Task: estimate the r²SCAN result for cubic MgPd₂Ag [Fm-3m, #225].
Answer: theoretical band gap 0.00 eV

Task: estimate the EAM (force field) result for orthorhombic Pt₂Al [Pnma, #62] (biaxial ε_∥ = +1.2%, (010) plane) (remark: doubtful: it relaxed to a cell whose proportions differ from the given one's by over 8%).
Answer: energy relative to the unstrained cell 2.644 meV/atom and mean in-plane stress, positive in tension 2.267 GPa

Task: estimate the r2SCAN-L result for PtAlIn [P4/nmm] (+0.75% uniaxial strain along [100]).
Answer: theoretical band gap 0.00 eV

Q: What does GGA-PBEsol give for orthorhombic SrMn₂N₃ [Cmcm, #63] (biaxial ε_∥ = -2.25%, (010) plane)?
A: The volume is 13.1 Å³/atom.

Task: estimate the HSE06+D3(BJ) result for triclinic C₁₈H₁₀Cl₂O₂S₂ [P-1, #2] (remark: doubtful).
Answer: hole mass (harmonic mean over directions) 5.923 m_e

Q: What does r²SCAN give for monoclinic K₂PbCd₂Te₄ [C2/m, #12] (uniaxial strain ∥ [100]: +2%)?
A: The volume is 36.4 Å³/atom.

Task: estimate the PET-OMat-S (machine-learned potential) result for hexagonal LaAgGa [P6₃/mmc, #194].
Answer: formation energy -0.48 eV/atom

Task: estimate the vdW-DF-C09 result for CsSbN2 [Fd-3m].
Answer: formation energy 0.26 eV/atom

Q: What does r²SCAN give for orthorhombic Hg₂Zn₃S₂Se₃ [Imm2, #44] (remark: without LO-TO splitting)?
A: The highest zone-center phonon frequency is 295 cm-1.

Q: What does HSE give for Cu4Si [I4/m]?
A: The density of states within about 0.2 eV of the Fermi level is 0.178 states/eV per atom, the shear modulus (Hill average) is 45.91 GPa, the Young's modulus (Hill average) is 124.0 GPa, the elastic constant C11 is 191.4 GPa, the elastic constant C12 is 116.7 GPa and the elastic constant C13 is 115.1 GPa.

Q: What does MACE-MPA-0 (machine-learned potential) give for cubic Ru₂₁B₆Sn₂ [Fm-3m, #225]?
A: The formation energy is -0.06 eV/atom.

Q: What does HSE give for cubic Ba₃BiO [Pm-3m, #221] (biaxial ε_∥ = +2%, (111) plane)?
A: The theoretical band gap is 0.00 eV.

Task: estimate the r²SCAN result for Fe2Ni9Pb [P4/mmm] (on the lattice of Fe2Ni9Ge).
Answer: transverse speed of sound in a polycrystal 3.208 km/s and elastic Debye temperature 481.6 K

Task: estimate the HSE12 result for tetragonal CuTa₂Sb₃ [P-4m2, #115].
Answer: volume 19.4 Å³/atom

Task: estimate the LAK result for monoclinic LaIn₂BiSe₄ [P2/m, #10] (biaxial ε_∥ = +2.4%, (010) plane).
Answer: onset of strong absorption (10 per μm) 2.046 eV, reflectance at 589 nm 38.17 %, refractive index at 193 nm 0.702 and extinction coefficient at 193 nm 1.570

Task: estimate the revTPSS result for monoclinic C₆H₆N₂OSe₂ [P2₁, #4] (remark: doubtful).
Answer: mean electron effective mass 5.30 m_e

Q: What does rSCAN give for CaF2-type CoSi₂?
A: The density of states within about 0.2 eV of the Fermi level is 0.326 states/eV per atom and the mean Fermi velocity is 7.845 10⁵ m/s.

In the lab, BaFBr (P4/nmm) shows a volume of 25.20 Å³/atom (diffraction).
Q: What does WC give for matlockite-type BaFBr [P4/nmm]?
A: The volume is 24.7 Å³/atom.

Q: What does r²SCAN give for CsRbNaAs [P63mc] (at 2 GPa) (remark: doubtful: two programs disagree under PBEsol)?
A: The hole mass (harmonic mean over directions) is 3.424 m_e.

Task: estimate the HSE06+D3 result for C4H12Sb10S8 [P-1] (at 2 GPa) (remark: doubtful: the cell isn't fully relaxed).
Answer: volume 18.5 Å³/atom

Q: What does r²SCAN give for rhombohedral RbBe₄P₃ [R-3m, #166]?
A: The formation energy is -0.39 eV/atom.

Task: estimate the optB86b-vdW result for D019 Ti3In [P63/mmc].
Answer: volume 17.7 Å³/atom

Task: estimate the GW (G₀W₀@r2SCAN) result for Ca3HfTiO7 [I4mm].
Answer: theoretical smallest direct gap 4.128 eV

Q: What does LDA give for trigonal InGa₃Sb₂As₂ [P3m1, #156] (remark: doubtful: it includes the strain energy of another functional's geometry)?
A: The formation energy is -0.13 eV/atom.

Task: estimate the MACE-MPA-0 (machine-learned potential) result for monoclinic SbInO₃ [Cm, #8].
Answer: formation energy -1.54 eV/atom

In experiments on C14H12N2O4 (P-1), the volume is 9.58 Å³/atom (150 K, diffraction).
Task: estimate the rVV10 result for triclinic C₁₄H₁₂N₂O₄ [P-1, #2].
Answer: volume 9.2 Å³/atom

Task: estimate the r²SCAN result for 15R-SiC ([11-20], [1-100] shear strain component = +0.75%).
Answer: mean distance to the nearest neighbour 1.882 Å, shortest distance from Si to its first shell of neighbours 1.881 Å and longest distance from Si to its first shell of neighbours 1.894 Å

Q: What does PET-OMAD-S (machine-learned potential) give for tetragonal Be₂SSe [I-42d, #122] (remark: without LO-TO splitting)?
A: The highest zone-center phonon frequency is 626 cm-1.

Q: What does r²SCAN give for rhombohedral Ga₅As₂Sb₃ [R3m, #160] (biaxial ε_∥ = +0.75%, (0001) plane)?
A: The density of states within about 0.2 eV of the Fermi level is 0.025 states/eV per atom, the energy relative to the unstrained cell is 1.124 meV/atom and the mean in-plane stress, positive in tension is 0.979 GPa.

Task: estimate the r²SCAN result for rhombohedral Pd₃In₂Sn₃ [R-3m, #166].
Answer: density 9.137 g/cm³, mean distance to the nearest neighbour 2.875 Å, lattice constant a 6.668 Å, lattice constant c 12.81 Å and mean distance from the Pd site to its 12 nearest neighbours 3.105 Å

Q: What does r²SCAN give for monoclinic Ca₂LaNbO₆ [C2/m, #12]?
A: The hole mass (harmonic mean over directions) is 2.314 m_e.

Q: What does GW (G₀W₀@HSE06) give for monoclinic Ge₂Sb₄SeTe₇ [Pm, #6] ([010], [001] shear strain component = +3.38%) (remark: doubtful)?
A: The theoretical smallest direct gap is 0.475 eV.